PET-OMAD-S (machine-learned potential) gives PbSnSTe [P21/m] a volume of 28.3 Å^3/atom. PET-OMat-S (machine-learned potential) predicts that Mn4Al4Si3Ge [I4mm] has a volume of 14.1 Å^3/atom. DFT (PBEsol) gives orthorhombic perovskite LaVO3 (remark: not the ground state) a volume of 11.7 Å^3/atom. Experimentally, LaVO3 (Pnma) has a volume of 12.11 Å³/atom (diffraction). rev-vdW-DF2 gives cobalt platinum selenide (CoPtSe4) [#12] a volume of 19.1 Å^3/atom. DFT (r2SCAN) gives Ba2SrCa [P4mm] a volume of 57.1 Å^3/atom. DFT (PBEsol) gives ZrSi2O6 [#15] a volume of 12.9 Å^3/atom. PET-OMat-S (machine-learned potential) gives L12 TiPd3 [Pm-3m] a volume of 15.1 Å^3/atom. As measured, it has a volume of 13.94 Å³/atom (diffraction). DFT (r2SCAN) predicts that intermetallic Ti8Mo4NiRh3 [#221] has a volume of 14.9 Å^3/atom.